Simulation summary

Formula; Symmetry; System; Functional; Remark; Result; lab value
F₆NiRh; R3̄, No. 148; in the GeRhF₆ lattice; DFT-LDA; -; "density of states within about 0.2 eV of the Fermi energy 0.740 states/eV per atom; degree of spin polarisation around E_F -71.34 %; maximum spin magnetic moment on a single atom 1.680 Bohr magnetons"; -
HfNi₂Y; P4/mmm, No. 123; in the YHfIr₂ lattice; SOGGA; -; calculated band-gap energy 0.00 eV; -
Cl₆SiZn; R3̄, No. 148; -; r2SCAN meta-GGA; -; effective mass of electrons 0.56 m_e; -
carbon dioxide; P4₂/mnm, No. 136; 1 GPa; PBEsol+D3(BJ)-ATM; -; atomic volume 13.3 A^3/atom; CO2 (Pa-3) at ambient pressure: volume = 14.82 Å³/atom (150 K, diffraction)
Ag₂Se₄SnSr; I4̄2m, No. 121; -; LAK; -; calculated band-gap energy 0.21 eV; -
As₃Cu₄La₄P; Imm2, No. 44; 1.5 GPa; DFT (PBEsol); -; density of states within about 0.4 eV of the Fermi energy 0.620 states/eV per atom; -
HfSe₆TiZr; P312, No. 149; -; rev-vdW-DF2; -; atomic volume 23.9 A^3/atom; -
carbon diselenide; P4₂/mnm, No. 136; 4 GPa; HSE06+D3; -; atomic volume 23.5 A^3/atom; -
Ca₃N₈NaTa₄; R3̄m, No. 166; under uniaxial strain of +1.5% in the [112̄0] direction, other dimensions fixed; r2SCAN meta-GGA; -; "average nearest-neighbor distance 2.227 Å; shortest Na–X distance (X in the first shell) 2.455 Å; longest center-to-vertex distance in the Na coordination polyhedron 2.471 Å"; -
AlAsInSb; P4/mmm, No. 123; in the InGaAsSb lattice; r2SCAN meta-GGA; -; "density of states within about 0.2 eV of the Fermi energy 0.568 states/eV per atom; mean Fermi speed 6.867 10⁵ m/s"; -
Ag₂In₃Y₂; C2/m, No. 12; -; DFT-LDA; -; density of states within about 0.2 eV of the Fermi energy 0.491 states/eV per atom; -
Ti2NbVO8; Pmmm; -; PET-OMat-S (machine-learned potential); -; atomic volume 11.2 A^3/atom; -
sulfurous dichloride; P2₁/m, No. 11; -; RS-DDH; -; calculated E_g^dir 6.365 eV; -
ScSeS; P-1; -; r2SCAN meta-GGA; -; "minimum optical phonon frequency ω_min at the Γ point (imaginary modes negative) 88.11 cm^-1; mean electronic dielectric constant ε_∞ 9.993; n_∞ (orientational average) 3.161"; -
spinel magnesium scandium sulfide; -; ε_[001] = +3%, uniaxial; DFT (PBEsol); -; atomic volume 21.3 A^3/atom; unstrained MgSc2S4 (Fd-3m): volume = 21.43 Å³/atom (diffraction)
Ni₃Si₄; C2/m, No. 12; -; r2SCAN meta-GGA; -; atomic volume 12.5 A^3/atom; -
InMn₄Ti; F4̄3m, No. 216; -; AM05; doubtful: it includes the strain energy of another functional's geometry; formation energy 0.37 eV per atom; -
PdTl₆; P4/mmm, No. 123; in the PdIn₆ lattice; TPSS; -; density of states within about 0.2 eV of the Fermi energy 0.509 states/eV per atom; -
H₃KPt; P6₃/mmc, No. 194; -; DFT (PBEsol); -; "calculated density 5.372 g/cm³; average nearest-neighbor distance 2.020 Å; cell length a 5.660 Å; lattice parameter c 5.285 Å; average distance from the Pt site to its 6 nearest neighbors 1.811 Å"; -
Ca₃CdO₄; Pmmm, No. 47; -; MACE-MPA-0 (machine-learned potential); -; minimum optical phonon frequency ω_min at the Γ point (imaginary modes negative) 103.7 cm^-1; -
Ti4InN2S; P-6m2; -2.4% biaxial strain in the (11-20) plane; r2SCAN meta-GGA; -; "density of states within about 0.2 eV of the Fermi energy 0.504 states/eV per atom; strain energy 16.98 meV atom⁻¹; avg. in-plane stress (+ = tension) -8.827 GPa"; -
AlInSe₆Zn₃; R3, No. 146; (0001) biaxial strain, ε = -1.5%; MVS; -; harmonic mean of the directional hole effective masses 0.685 m_e; -
PbSi3; P-4m2; -; MACE-MPA-0 (machine-learned potential); -; "second-order elastic constant C44 25.63 GPa; Poisson's ratio (Hill) 0.325; polycrystalline P-wave velocity 4.239 km/s; transverse acoustic velocity v_T in polycrystalline form 2.160 km/s; elastic Debye temperature θ_D 246.1 K"; -
As₂O₈Sr₃; R3̄m, No. 166; -; r2SCAN meta-GGA; -; harmonic mean of the directional hole effective masses 2.219 m_e; -